{"compound": "ordered Mg₀.₅Hg₀.₅Te", "space_group": "Pmn2₁, no. 31", "method": "AM05", "mean electron effective mass [m_e]": 0.05}
{"compound": "Ag₂Ga₂GeO₆", "space_group": "C2/m, no. 12", "system": "P = 12 GPa", "method": "DFT (PBEsol)", "calculated smallest direct gap [eV]": 1.185}
{"compound": "hexagonal graphite (C)", "system": "under uniaxial strain of -1% in the [1-100] direction", "method": "HISS", "calculated band gap [eV]": 0.0, "experimental value": "unstrained C (graphite, P63/mmc): band gap 0.0 eV (0 K)"}
{"compound": "Sr₃V₂O₈", "space_group": "R-3m, no. 166", "system": "-3.6% biaxial (0001) strain at constant perpendicular cell length", "method": "DFT (PBEsol)", "calculated smallest direct gap [eV]": 3.875, "experimental value": "unstrained Sr3V2O8 (R-3m): band gap 3.75 eV (powder, UV-vis diffuse reflectance)"}
{"compound": "Be2SnGeP4", "space_group": "I-4", "system": "-1.5% biaxial strain in the (001) plane", "method": "PET-OMat-S+D3(BJ) (machine-learned potential)", "remark": "without LO-TO splitting", "highest zone-center phonon frequency [cm-1]": 647}
{"compound": "HfRhNiCu", "space_group": "Pmmm, no. 47", "system": "+1.6% equibiaxial strain in (001)", "method": "DFT (r2SCAN)", "remark": "doubtful", "energy relative to the unstrained cell [meV/atom]": 6.551}
{"compound": "TlBiS₂", "space_group": "R3m, no. 160", "method": "HISS", "remark": "without LO-TO splitting", "highest zone-center phonon frequency [cm-1]": 259}
{"compound": "NbCoNiAl", "space_group": "F-43m, no. 216", "system": "P = 6 GPa", "method": "DFT (PBEsol)", "net magnetic moment [μB/atom]": 0.2}
{"compound": "SrCa₂Se₃", "space_group": "P-3m1, no. 164", "method": "DFT (PBEsol)", "lowest optical phonon at the zone centre (negative if imaginary) [cm⁻¹]": 86.29, "mean electronic relative permittivity": 5.712, "mean linear thermal expansion coefficient at 300 K [10⁻⁶/K]": 14.49, "thermal expansion coefficient across the c axis at 300 K [10⁻⁶/K]": 14.54, "thermal expansion coefficient along the c axis at 300 K [10⁻⁶/K]": 14.37, "mean Grüneisen parameter at 300 K": 1.453}
{"compound": "InB₃N₄", "space_group": "Cm, no. 8", "method": "DFT (r2SCAN)", "remark": "doubtful: two programs disagree under PBEsol", "hole mass (harmonic mean over directions) [m_e]": 0.698}
{"compound": "PdPt₃Ag", "space_group": "C2/c, no. 15", "method": "DFT (r2SCAN)", "remark": "without LO-TO splitting", "highest zone-center phonon frequency [cm-1]": 206}
{"compound": "HfAg2", "space_group": "P6/mmm", "method": "hybrid DFT (HSE06)", "volume [Å³/atom]": 19}
{"compound": "ZrPd₂Mg", "space_group": "Fm-3m, no. 225", "method": "hybrid DFT (HSE06)", "remark": "without LO-TO splitting", "highest zone-center phonon frequency [cm-1]": 261}
{"compound": "BeTe", "space_group": "F-43m, no. 216", "system": "uniaxial ε_[001] = +1%, ε_⊥ = 0", "method": "DD-RSH-CAM", "calculated smallest direct gap [eV]": 4.638, "experimental value": "unstrained BeTe (F-43m): smallest direct gap 4.1 eV (298 K)"}
{"compound": "GaB₂NSb₂", "space_group": "P3m1, no. 156", "method": "DFT (r2SCAN)", "elastic constant C33 [GPa]": 253.2, "elastic constant C44 [GPa]": 59.54, "Poisson's ratio (Hill average)": 0.220, "longitudinal speed of sound in a polycrystal [km/s]": 5.812, "transverse speed of sound in a polycrystal [km/s]": 3.482, "elastic Debye temperature [K]": 452.3}
{"compound": "ordered CaMg₂Te₂.₅S₀.₅", "space_group": "C2/m, no. 12", "method": "DFT (PBEsol)", "volume [Å³/atom]": 26}